{"compound": "Cu4Pd2Co8NiPt", "space_group": "I4/mmm", "method": "DFT (PBEsol)", "volume [Å³/atom]": 11.6}
{"compound": "Sr2Ca2FePtO8", "space_group": "Amm2", "method": "CHGNet 0.3.0 (machine-learned potential)", "volume [Å³/atom]": 13.6}
{"compound": "MgAgInSeS2", "space_group": "Cm", "method": "PET-OMat-S (machine-learned potential)", "volume [Å³/atom]": 25.7}
{"compound": "rock-salt strontium sulfide", "method": "DFT (PBEsol)", "volume [Å³/atom]": 26.6, "measured": "volume = 27.14 Å³/atom (diffraction)"}